Experimentally, ZrOS (P213) has a volume of 15.40 Å³/atom (diffraction). Calculations on cubic zirconium oxide sulfide with PBE yield a volume of 16 Å³/atom.

In the lab, CdP2 (Pna21) shows a volume of 23.07 Å³/atom (diffraction). With r²SCAN, we obtain for cadmium diphosphide (P2₁/c) a volume of 23 Å³/atom.

In experiments on GeF2 (P212121), the volume is 16.73 Å³/atom (diffraction). Calculations on germanium(II) fluoride (Fm3̄m) with MACE-MPA-0 (machine-learned potential) yield a volume of 14 Å³/atom.

Calculations on PtNi3GeSi3 (Pm) (at 4 GPa) with MACE-MPA-0 (machine-learned potential) yield a volume of 13 Å³/atom.

Calculations on Pt₂TlZn (P4/mmm) with PET-OMat-S (machine-learned potential) yield a volume of 17 Å³/atom.

In the lab, Rh (Fm-3m) shows a volume of 13.75 Å³/atom (diffraction). With r²SCAN, we obtain for metallic rhodium a volume of 14 Å³/atom.

When unstrained NaNbO3 (Pbcm) is measured, the volume is 11.92 Å³/atom (diffraction). With PBEsol, we obtain for T1-phase NaNbO3 (Cmcm) (-1.5% biaxial strain in the (001) plane) a volume of 12 Å³/atom.

With SevenNet-0 (machine-learned potential), we obtain for W₂Co₂CS (Pmn2₁) a volume of 12 Å³/atom.

With r²SCAN, we obtain for gamma-molybdenum monocarbide (P6̄m2) a volume of 10 Å³/atom.

With PBE, we obtain for Sr₂HfTiO₆ (P4/mmm) (under an applied pressure of 10 GPa) a volume of 13 Å³/atom.

In experiments on GeS (Pnma), the volume is 20.48 Å³/atom (diffraction). Calculations on germanium(II) sulfide (P6₃/mmc) with r2SCAN+rVV10 yield a volume of 20 Å³/atom.

With LDA, we obtain for AuGaS2 (R-3m) a volume of 19 Å³/atom.